Calculations on ordered AlP0.75As0.25 (P-4m2) (+1.5% biaxial strain in the (001) plane) with HSE03 yield a calculated largest gap near EF of 1.919 eV and a calculated HOMO-LUMO gap of 1.919 eV. With HSE06 hybrid DFT, we obtain for a two-dimensional structure of niobium tungsten molybdenum sulfide Nb2W2MoS10 a calculated largest gap near EF of 1.312 eV and a calculated HOMO-LUMO gap of 0.000 eV. In the lab, CdF2 (Fm-3m) shows a band gap of 8.0 eV (cubic fluorite). Calculations on fluorite CdF2 with HSE06 hybrid DFT yield a calculated largest gap near EF of 4.970 eV and a calculated HOMO-LUMO gap of 4.970 eV. Experimentally, NbLaO4 (C2/c) has an optical gap of 4.35 eV (from a fit that allows for excitons, at an unstated temperature, by diffuse reflectance, on a powder). With HSE06@PBE, we obtain for neutral V_O in fergusonite NbLaO4 (24-atom simulation cell) a calculated largest gap near EF of 3.693 eV and a calculated HOMO-LUMO gap of 2.225 eV. With HSE06 hybrid DFT, we obtain for ordered CuIn0.5Ga0.5O2 (Pmma) a calculated largest gap near EF of 1.933 eV and a calculated HOMO-LUMO gap of 1.933 eV. Calculations on a neutral As-on-Sb antisite (next to 4 Ga) in Ga2AlAsSb2 (Imm2) (30-atom cell) with SCAN yield a calculated largest gap near EF of 0.354 eV and a calculated HOMO-LUMO gap of 0.354 eV. With HSE06 hybrid DFT, we obtain for ordered InSe0.5S0.5 (P-6m2) (+0.8% biaxial strain in the (0001) plane) a calculated largest gap near EF of 1.199 eV and a calculated HOMO-LUMO gap of 1.199 eV. Calculations on Bi2O2Se (I4/mmm) with PBEsol+D3(BJ) yield a calculated largest gap near EF of 0.435 eV and a calculated HOMO-LUMO gap of 0.435 eV. In experiments on undoped Li2CdSnS4 (orthorhombic, Pmn21), the band gap is 3.26 eV. Calculations on Cl_S (site 2 of 3) in lithium cadmium tin sulfide Li2CdSnS4 (Pmn21) (1-in-16 replacement) with HSE06@PBE yield a calculated largest gap near EF of 1.405 eV, a calculated HOMO-LUMO gap of 0.897 eV, a net magnetic moment of the simulation cell (spin only) of 1 μB and a maximum site-projected spin moment of 0.188 μB. With HSE06 hybrid DFT, we obtain for ordered MoSeTe0.25S0.75 (Cm) a calculated largest gap near EF of 1.123 eV and a calculated HOMO-LUMO gap of 1.123 eV. As measured, Mg0.5Zn0.5O (alloy, P63mc) has a band gap of 4.5 eV (film). With r2SCAN meta-GGA, we obtain for N_O (site 1 of 8) in ordered Mg0.5Zn0.5O (Cm) (1-in-16 replacement) (remark: doubtful) a calculated largest gap near EF of 0.954 eV. When Mg0.25Zn0.75O (alloy, wurtzite, P63mc) is measured, the band gap is 3.8 eV (film, 300 K, optical absorption). Calculations on Cl substituting for O (site 4 of 4) in MgZn3O4 (P3m1) (1 in 16) with DFT (PBEsol) yield a calculated largest gap near EF of 0.978 eV and a calculated HOMO-LUMO gap of 0.000 eV.